Simulation summary

When Ti$_{2}$VC$_{2}$N (I4mm, tetragonal) is calculated with r2SCAN meta-GGA (remark: without LO-TO splitting), the top optical phonon is 678 cm-1.

When PtCu$_{2}$Al (Fm$\bar{3}$m, cubic) is calculated with GGA-PBEsol (remark: without LO-TO splitting), the top optical phonon is 259 cm-1.

We ran PET-OMAD-S (machine-learned potential) on Li2IrGa (F-43m) (remark: without LO-TO splitting) and found that its top optical phonon is 434 cm-1.

We ran GGA-PBEsol on CdAu$_{5}$ (F$\bar{4}$3m, cubic) (remark: without LO-TO splitting) and found that its top optical phonon is 241 cm-1.

When Sc$_{2}$GaN$_{3}$ (I4/mmm, tetragonal) is calculated with GGA-PBEsol (remark: without LO-TO splitting), the top optical phonon is 648 cm-1.

When antifluorite Na$_{2}$Se is calculated with PET-OMAD-S (machine-learned potential) (remark: without LO-TO splitting), the top optical phonon is 173 cm-1.

When TlYS$_{2}$ (R$\bar{3}$m, rhombohedral) is calculated with PET-OMAD-S (machine-learned potential) (remark: without LO-TO splitting), the top optical phonon is 264 cm-1.

We ran GGA-PBEsol on Os (P6$_{3}$/mmc, hexagonal) (remark: without LO-TO splitting) and found that its top optical phonon is 223 cm-1.

When cubic CdSe (F$\bar{4}$3m, cubic) is calculated with GGA-PBE (remark: without LO-TO splitting), the top optical phonon is 155 cm-1. Measurements on CdSe (F-43m) find a zone-centre TO phonon of 169 cm⁻¹ (zincblende, 300 K).

We ran GGA-PBEsol on MgHg2Te3 (P3m1) (remark: without LO-TO splitting) and found that its top optical phonon is 247 cm-1.

We ran GGA-PBEsol on rock-salt HfC (remark: without LO-TO splitting) and found that its top optical phonon is 450 cm-1.

We ran GGA-PBEsol on RbLuS$_{2}$ (R$\bar{3}$m, rhombohedral) (remark: without LO-TO splitting) and found that its top optical phonon is 280 cm-1.

We ran GGA-PBEsol on fluorite-type CoSi2 (Fm-3m) (remark: without LO-TO splitting) and found that its top optical phonon is 343 cm-1.

We ran WC on ZnO (+0.75% uniaxial strain parallel to [0001]) (remark: without LO-TO splitting) and found that its top optical phonon is 547 cm-1. When unstrained ZnO (P63mc) is measured, the highest zone-centre phonon is 551.7 cm⁻¹ (single crystal, 10 K, inelastic neutron scattering).

When TaMo$_{3}$ (Cmmm, orthorhombic) is calculated with GGA-PBEsol (remark: without LO-TO splitting), the top optical phonon is 258 cm-1.

We ran GGA-PBEsol on BaMg$_{2}$Sb$_{2}$ (P$\bar{3}$m1, trigonal) (remark: without LO-TO splitting) and found that its top optical phonon is 237 cm-1.

When B2 MgAg is calculated with DFT-LDA (remark: without LO-TO splitting), the top optical phonon is 226 cm-1.

We ran GGA-PBEsol on LaGa$_{2}$ (P6/mmm, hexagonal) (remark: without LO-TO splitting) and found that its top optical phonon is 247 cm-1.

When CuTlSe$_{2}$ (I$\bar{4}$2d, tetragonal) is calculated with GGA-PBEsol (remark: without LO-TO splitting), the top optical phonon is 203 cm-1.

When ZrHf3N4 (Pm-3m) is calculated with PW91 (remark: without LO-TO splitting), the top optical phonon is 512 cm-1.

We ran PET-OMAD-S (machine-learned potential) on BeZrSi (P6$_{3}$/mmc, hexagonal) (remark: without LO-TO splitting) and found that its top optical phonon is 675 cm-1.

We ran GGA-PBEsol on TaAl (P-3m1) (remark: without LO-TO splitting) and found that its top optical phonon is 342 cm-1.

When HfTaNb2N4 (P4mm) is calculated with GGA-PBEsol (remark: without LO-TO splitting), the top optical phonon is 587 cm-1.

When CuNiAl$_{2}$ (Fm$\bar{3}$m, cubic) is calculated with DFT-LDA (remark: without LO-TO splitting), the top optical phonon is 325 cm-1.

When In$_{5}$Sn (R32, rhombohedral) is calculated with PET-MAD-S 1.6 (machine-learned potential) (remark: without LO-TO splitting), the top optical phonon is 109 cm-1.

We ran GGA-PBEsol on spinel CdAl2S4 (Fd-3m) (remark: without LO-TO splitting) and found that its top optical phonon is 432 cm-1. When CdAl2S4 (I-4) is measured, the highest zone-centre phonon is 449 cm⁻¹ (single crystal, Raman scattering).

We ran GGA-PBEsol on hexagonal CdTe (P6$_{3}$mc, hexagonal) (remark: without LO-TO splitting) and found that its top optical phonon is 145 cm-1. When CdTe (F-43m) is measured, the highest zone-centre phonon is 141 cm⁻¹ (Raman scattering).

When ordered Ti$_{0.5}$Hf$_{0.5}$C (I4$_{1}$/amd, tetragonal) is calculated with GGA-PBEsol (remark: without LO-TO splitting), the top optical phonon is 635 cm-1.

When calcite-type InBO3 (R-3c) is calculated with GGA-PBEsol (remark: without LO-TO splitting), the top optical phonon is 1222 cm-1.

When ordered Ta$_{0.5}$Nb$_{0.5}$Mo (Cmm2, orthorhombic) is calculated with GGA-PBEsol (remark: without LO-TO splitting), the top optical phonon is 245 cm-1.

When Mo$_{2}$TaC$_{2}$N (P$\bar{3}$m1, trigonal) is calculated with GGA-PBEsol (remark: without LO-TO splitting), the top optical phonon is 695 cm-1.

We ran GGA-PBEsol on ZrPtGe (F$\bar{4}$3m, cubic) (remark: without LO-TO splitting) and found that its top optical phonon is 212 cm-1.